| crystal | space group | measured | method | atomic volume [A^3/atom] |
|---|---|---|---|---|
| LaMgRh2 | Fm-3m, no. 225 | - | r2SCAN meta-GGA | 19.0 |
| SrAgCd | Imm2, no. 44 | - | r2SCAN meta-GGA | 27.3 |
| Y2PtSe2 | R-3m, no. 166 | - | r²SCAN+rVV10 | 27.6 |
| NaAuTe | Cmme, no. 67 | NaAuTe (P63/mmc): volume 25.54 Å³/atom (diffraction) | r²SCAN+rVV10 | 29.8 |